DFT results

## PtSe2, 2D sheet, uniaxially strained in-plane by -2.4%, normal to a shortest lattice vector
GLLB-SC results
hole effective mass (harmonic mean over directions): 1.160 mₑ

## TiMoN2O2 (C2/m), +0.5% (010) biaxial strain
PBEsol results
remark: doubtful
hole effective mass (harmonic mean over directions): 1.857 mₑ

## ordered Ba0.5Sr0.5TiO3 (I4mm), (001) plane strained biaxially by +2.4%, remaining dimensions unchanged
r2SCAN results
remark: doubtful
hole effective mass (harmonic mean over directions): 1.229 mₑ
strain-induced change in total energy: 16.91 meV per atom

## ordered Mg0.5Cd0.5Sn0.5Ge0.5O3 (R3), +2% [1-100] uniaxial strain
RPBE results
hole effective mass (harmonic mean over directions): 2.057 mₑ

## ordered Sn0.75Ge0.25O2 (C2/m)
LDA (VWN) results
hole effective mass (harmonic mean over directions): 1.443 mₑ

## MgCd2S3 (P63mc), +2% (10-10) biaxial strain
LDA results
hole effective mass (harmonic mean over directions): 0.385 mₑ
strain-induced change in total energy: 4.755 meV per atom
avg. in-plane stress (+ = tension): 1.604 GPa

## ordered InP0.75As0.25 (Cm), +1.5% (001) biaxial strain
rSCAN results
hole effective mass (harmonic mean over directions): 0.140 mₑ
strain-induced change in total energy: 3.753 meV per atom
avg. in-plane stress (+ = tension): 1.604 GPa

## ordered Sn0.5Ge0.5O (P4/nmm)
rev-vdW-DF2 results
hole effective mass (harmonic mean over directions): 1.076 mₑ

## wurtzite ZnSe (P63mc), at 2 GPa
LDA results
hole effective mass (harmonic mean over directions): 0.283 mₑ
measured: ZnSe (F-43m) at ambient pressure: hole mass = 0.6 m_e (density-of-states)

## InAl2P3 (Cmc21), (001) plane strained biaxially by -2.25%, remaining dimensions unchanged
PBE results
hole effective mass (harmonic mean over directions): 0.378 mₑ
strain-induced change in total energy: 13.73 meV per atom
avg. in-plane stress (+ = tension): -4.541 GPa

## 2H-WSe2 (P63/mmc), -2% biaxial strain in the (0001) plane
GFN1-xTB (tight binding) results
remark: doubtful
hole effective mass (harmonic mean over directions): 0.909 mₑ
measured: WSe2 (monolayer, P63/mmc): hole mass = 0.45 m_e (monolayer, temperature dependence of Shubnikov-de Haas oscillation amplitude)

## Pb6SeTe5 (P2/m)
GLLB-SC results
remark: doubtful
hole effective mass (harmonic mean over directions): 0.119 mₑ

## ordered PbSe0.5Te0.5 (Cm)
PBEsol results
remark: doubtful
hole effective mass (harmonic mean over directions): 0.121 mₑ

## cubic InP (F-43m)
GLLB-SC results
hole effective mass (harmonic mean over directions): 0.157 mₑ
measured: hole mass = 0.64 m_e

## wurtzite SiC, -0.8% (10-10) biaxial strain
revTPSS results
hole effective mass (harmonic mean over directions): 0.735 mₑ
measured: unstrained SiC (α, P63mc): hole mass = 1 m_e (weighted average)

## Li2TaAsO6 (R-3)
PBEsol results
hole effective mass (harmonic mean over directions): 2.518 mₑ
Hill-averaged shear modulus G_H: 115.6 GPa
aggregate Young's modulus Y (VRH): 283.4 GPa
elastic modulus C11: 311.2 GPa
elastic modulus C12: 57.54 GPa

## ordered In0.5Ga0.5Se (R3m)
rev-vdW-DF2 results
remark: doubtful: the gap is so narrow that the bands may be inverted
hole effective mass (harmonic mean over directions): 0.088 mₑ

## BaPbOS (R3m)
RPBE results
remark: doubtful
hole effective mass (harmonic mean over directions): 1.018 mₑ

## alpha-Si3N4 (P31c), -1.5% biaxial strain in the (0001) plane
PBE results
remark: doubtful
hole effective mass (harmonic mean over directions): 1.504 mₑ
strain-induced change in total energy: 7.307 meV per atom

## Sc5InN6 (P2/m), +2.4% (001) biaxial strain
r2SCAN results
hole effective mass (harmonic mean over directions): 0.471 mₑ
strain-induced change in total energy: 19.39 meV per atom
avg. in-plane stress (+ = tension): 10.73 GPa

## ordered Hf0.25Zr0.5Ti0.25O2 (C222), -3% (001) biaxial strain
PBE results
remark: doubtful
hole effective mass (harmonic mean over directions): 2.453 mₑ

## GeSi2O6 (C2), +2% (001) biaxial strain
PBE results
remark: doubtful
hole effective mass (harmonic mean over directions): 3.506 mₑ

## pyrochlore In2Ge2O7, +1.2% (001) biaxial strain
PBEsol results
remark: doubtful
hole effective mass (harmonic mean over directions): 1.726 mₑ

## Ca3PbF8 (P4/mmm), [110]–[001] shear strain: +1.8%
PBE results
hole effective mass (harmonic mean over directions): 3.084 mₑ
strain-induced change in total energy: 0.355 meV per atom
shear stress τ: 0.449 GPa

## TaNO (C2/m), +1.6% [100] uniaxial strain
RPBE results
hole effective mass (harmonic mean over directions): 1.154 mₑ

## SnSi6C7 (R3m), +2% (0001) biaxial strain
r2SCAN results
hole effective mass (harmonic mean over directions): 0.619 mₑ
strain-induced change in total energy: 14.36 meV per atom
avg. in-plane stress (+ = tension): 10.07 GPa

## ordered Ge0.25Si0.75 (P3m1), +1.5% (0001) biaxial strain
LDA results
remark: doubtful: the gap is so narrow that the bands may be inverted
hole effective mass (harmonic mean over directions): 0.191 mₑ

## anhydrite (CaSO4) (Cmcm), -0.8% [100] uniaxial strain
r2SCAN results
remark: doubtful
hole effective mass (harmonic mean over directions): 3.423 mₑ

## TiRuTe (F-43m)
PBE results
hole effective mass (harmonic mean over directions): 0.602 mₑ

## YInGeSiO7 (P1), -1% (001) biaxial strain
PBEsol results
remark: doubtful
hole effective mass (harmonic mean over directions): 1.853 mₑ

## HfZr2O6 (C2)
r2SCAN results
remark: doubtful
hole effective mass (harmonic mean over directions): 2.192 mₑ

## ordered Ge2.5Si0.5N4 (Pm), -1% [010] uniaxial strain
PBEsol results
remark: doubtful
hole effective mass (harmonic mean over directions): 3.800 mₑ